Crystal  Space group  Case  experiment  Theory  Calculated smallest direct gap [eV]
Sn2S3Se  C2/m, No. 12  -  -  rMS-RPBEl  1.091
body-centered cubic Ar  -  -  Ar (Fm-3m): band gap 14.16 eV (limit of the j=3/2 exciton series)  HSE06+D3  10.15
BeCdGe2P4  I-4, No. 82  -  -  r2SCAN  1.532
C6Cl4S4  P21/c, No. 14  -  -  evGW@r2SCAN  3.618
Sr2Ca2Sb2S  I4/mmm, No. 139  in the Sr2Ca2Sb2Se lattice  -  MS1  1.509
In2SnBr4  C2/m  -  -  DD-RSH-CAM  2.877
MgAs2  Cmce  on the lattice of MgP2  -  HSE06  0.781
Sn3PtSSe7  Cm, No. 8  -  -  HSE06  1.214